DFT results

We ran r2SCAN meta-GGA on B1 rubidium bromide (at a pressure of 2 GPa) and found that its melting point is 1080 K. Experiment gives RbBr (B1, Fm-3m) at ambient pressure a melting point of 680 °C.

When tetragonal Ni₂NF (P-4m2) is calculated with DFT (PBE), the mean Fermi velocity is 1.678 10⁵ m/s.

When Mn2Cu3 (C2/m) is calculated with DFT (PBEsol), the shortest distance from Cu to its first shell of neighbours is 2.530 Å and the longest distance from Cu to its first shell of neighbours is 2.621 Å.

We ran DFT-LDA on monoclinic W₃NbS₂Se₆ (Pm) and found that its density of states within about 0.4 eV of the Fermi level is 0.256 states/eV per atom.

When cubic AlNi₃C (Pm-3m) is calculated with WC (remark: doubtful: the average over energy may be far from the value at the Fermi level itself, and can even change the other way), the density of states within about 0.2 eV of the Fermi level is 0.412 states/eV per atom.

When monoclinic Pb₄S₂SeTe (Pm) is calculated with optB86b-vdW, the formation energy is -0.54 eV/atom.

When BaTiO3 (Amm2) (-2.4% biaxial strain in the (001) plane) is calculated with PET-MAD-S 1.6 (machine-learned potential), the volume is 12.5 Å³/atom. As measured, unstrained BaTiO3 (Amm2) has a volume of 12.85 Å³/atom (diffraction).

When PbRuO3 (Pm-3m) is calculated with DFT (PBE), the density of states within about 0.2 eV of the Fermi level is 0.474 states/eV per atom, the spin polarisation near the Fermi level is -12.56 % and the largest spin moment on one atom is 0.993 μB.

When monoclinic ZrHfS₄ (Pc) is calculated with SCAN, the electron effective mass is 0.67 m_e.

We ran DFT (PBEsol) on rhombohedral Zn₃Cd₂S₄Se (R3m) and found that its electron effective mass is 0.13 m_e.

We ran PET-OMAD-S (machine-learned potential) on trigonal GaIn₂Sc₃N₆ (P3m1) and found that its lowest optical phonon at the zone centre (negative if imaginary) is 74.52 cm⁻¹.

When tetragonal Sc₃In₅N₈ (P-4) is calculated with SevenNet-l3i5 (machine-learned potential), the formation energy is -0.57 eV/atom.

When tetragonal MoNb₂O₆ (P4₂/mnm) is calculated with DFT (PBEsol), the formation energy is -2.40 eV/atom.

When orthorhombic Al₄TaTi (Amm2) (under biaxial strain of -1% in the (010) plane) is calculated with PET-OMAD-S (machine-learned potential), the volume is 15.5 Å³/atom.

We ran rev-vdW-DF2 on GeGa2Te4 (R-3m) and found that its volume is 27.2 Å³/atom.

When tetragonal TiSnSr₃O₇ (I4mm) is calculated with r2SCAN meta-GGA, the calculated smallest direct gap is 2.740 eV.

When Ni5Al3 (Cmmm) (-3% biaxial strain in the (001) plane, other dimensions held) is calculated with EAM (force field), the energy relative to the unstrained cell is 28.44 meV/atom and the mean in-plane stress, positive in tension is -14.21 GPa.

When cubic Ni₂Hf (Fd-3m) (cell parameters taken from HfZn₂) is calculated with vdW-DF-cx, the magnetic moment is 0.00 μB/atom.

We ran PET-OMAD-S (machine-learned potential) on Sn3C2Ge (P3m1) and found that its bulk modulus is 89 GPa.

When chalcopyrite copper thiogallate (I-42d) (I-42d before relaxation) is calculated with DFT (PBE) (remark: doubtful), the mean electronic relative permittivity is 8.892. In the lab, CuGaS2 (I-42d) shows an electronic permittivity of 6.15 (chalcopyrite).

We ran DFT (PBE) on CuAu-ordered GaInSb₂ (under biaxial strain of -4.5% in the (110) plane) and found that its volume is 31.6 Å³/atom.

We ran r2SCAN meta-GGA on Pb2FeNbO6 (P4/mmm) (remark: not the ground state) and found that its magnetic moment is 0.48 μB/atom.

When rhombohedral GaSc₄N₅ (R-3m) is calculated with MACE-MPA-0+D3(BJ) (machine-learned potential), the lowest optical phonon at the zone centre (negative if imaginary) is 101.6 cm⁻¹.

When Sn2O3H2 (R-3) is calculated with SevenNet-0+D3(BJ) (machine-learned potential) (remark: doubtful: the cells may differ in a second way, such as a distortion that only some of them made, so their differences needn't come from the stated change), the volume is 13.4 Å³/atom.